Cs3CdBr5 (I4/mcm): theory against experiment

Lattice constant a: calculated: HSE 9.781 Å; r²SCAN 9.63 Å | measured: 9.563 Å (diffraction)
Lattice constant c: calculated: r²SCAN 15.99 Å; HSE 16.11 Å | measured: 15.862 Å (diffraction)
Volume: calculated: r²SCAN 41.14 Å³/atom; r2SCAN+rVV10 39.01 Å³/atom; SevenNet-0 (machine-learned potential) 43.72 Å³/atom; DFT-LDA 36.58 Å³/atom; GGA-PBEsol 39.36 Å³/atom; GGA-PBE 43.78 Å³/atom | measured: 40.29 Å³/atom (diffraction)